| Compound | Space group | System | Theory | Remark | Mean atomic volume [A^3/atom] | experimental value |
|---|---|---|---|---|---|---|
| HNa | P63/mmc | - | optB88-vdW | - | 13.5 | HNa (Fm-3m): volume = 14.53 Å³/atom (diffraction) |
| antiperovskite Mg3NSb | - | +0.8% isotropic strain within the (001) plane | SevenNet-0 (machine-learned potential) | - | 17.0 | - |
| GaIrMg | I4mm | +1% isotropic strain within the (001) plane | PET-OMat-S (machine-learned potential) | - | 15.7 | - |
| Ga5InSb6 | P3m1 | -3% isotropic strain within the (10-10) plane | PET-OMat-S (machine-learned potential) | - | 29.9 | - |
| Fe2Co3Ge | P-3m1 | - | DFT-r2SCAN | - | 11.6 | - |
| MoSe6SnTa | P3m1 | - | r2SCAN+rVV10 | - | 22.9 | - |
| AlBiCaO | P63mc | - | DFT-r2SCAN | - | 22.6 | - |
| stannite-type Cu2GeSe4Zn | - | - | DFT-PBEsol | - | 21.4 | volume = 21.73 Å³/atom (diffraction) |
| chalcostibite CuSbS2 | Pnma | - | BEEF-vdW | - | 22.0 | volume = 20.70 Å³/atom (diffraction) |
| Mg4ScSr | F-43m | +2.4% uniaxial strain parallel to [110] | DFT-HSE06 | - | 27.4 | - |
| ordered Ba0.5Sr1.5MgAs2 | Cm | +0.75% uniaxial strain parallel to [001] | DFT-r2SCAN | - | 30.0 | - |
| ordered Sn0.375Si0.125Ge0.5 | P-43m | - | DFT-r2SCAN | - | 26.7 | - |
| ClH2MgRb | P4/mmm | - | PBEsol+D3(BJ)-ATM | - | 17.6 | - |
| ordered MgS0.6Se0.2Te0.2 | Imm2 | at 2 GPa | DFT-PBEsol | - | 24.2 | - |
| Ba2In3Ge | R-3m | - | DFT-PBEsol | - | 28.1 | - |
| Bi4SSe2 | R-3m | at 1.5 GPa | BEEF-vdW | - | 30.5 | - |
| CSi7 | R3m | - | GFN1-xTB (tight binding) | - | 19.3 | - |
| In3GaSe2S2 | R3m | - | HSE06+D3(BJ) | - | 25.5 | - |
| MgZn5S3Te3 | P3m1 | - | DFT-PBEsol | - | 24.1 | - |
| AsScY | P4/nmm | - | DFT-PBEsol | - | 21.5 | - |
| NbO10V3 | Pm | - | r2SCAN+D3(BJ)-ATM | - | 11.7 | - |
| Al2N | R-3m | - | rVV10 | - | 11.3 | - |
| IBr | P21/c | at 1 GPa | HSE06+D3(BJ) | doubtful: it relaxed to a cell whose proportions differ from the given one's by over 8% | 33.5 | - |
| Pb3S2Se3Sn2 | R3m | - | DFT-r2SCAN | - | 27.5 | - |